Calculated properties

- BiPt5Si (No. 123), Pt_Bi[0] center, 28-atom supercell, elemental reference states: PET-MAD-S 1.6 (machine-learned potential) defect formation enthalpy ΔH_f 0.42 eV
- Ag3AuSe2 (No. 155): HSE06 (remark: doubtful: it includes the strain energy of another functional's geometry) formation energy per atom -0.13 eV atom⁻¹ [experiment: Ag3AuSe2 (I4132): formation enthalpy = -77 kJ/mol (at 298 K, by galvanic cell measurements)]
- (010)-oriented B4RuU surface (No. 65), slab thickness = 4.7 Å: PBEsol+SOC WF 3.39 eV
- Al2COSc6 (No. 225), Si_Al center, 1 out of 8: r²SCAN+D3(BJ)+SOC density of electronic states g(E) within roughly 0.4 eV on either side of the Fermi level 0.468 states/eV per atom
- Pd2Pt7AuAg (Cm): PET-OMat-S (machine-learned potential) mean atomic volume 15.9 Å³/atom
- InAl3As2Sb2 (P-4m2): GW (G0W0 from HSE06) theoretical largest E_g near the Fermi energy 1.680 eV, theoretical energy of the lowest unoccupied state relative to the highest occupied state 1.680 eV
- IrRh3 (No. 47), Ir_Rh[0] center (next to 2 Ir and 10 Rh), 32-atom supercell, Ir-rich conditions: PET-MAD-S 1.6 (machine-learned potential) defect formation enthalpy ΔH_f -0.01 eV
- SnSi3 (Pmmn), (100) surface, 12.1 Å film, hydrogen-capped: r2SCAN electron affinity (EA) 3.51 eV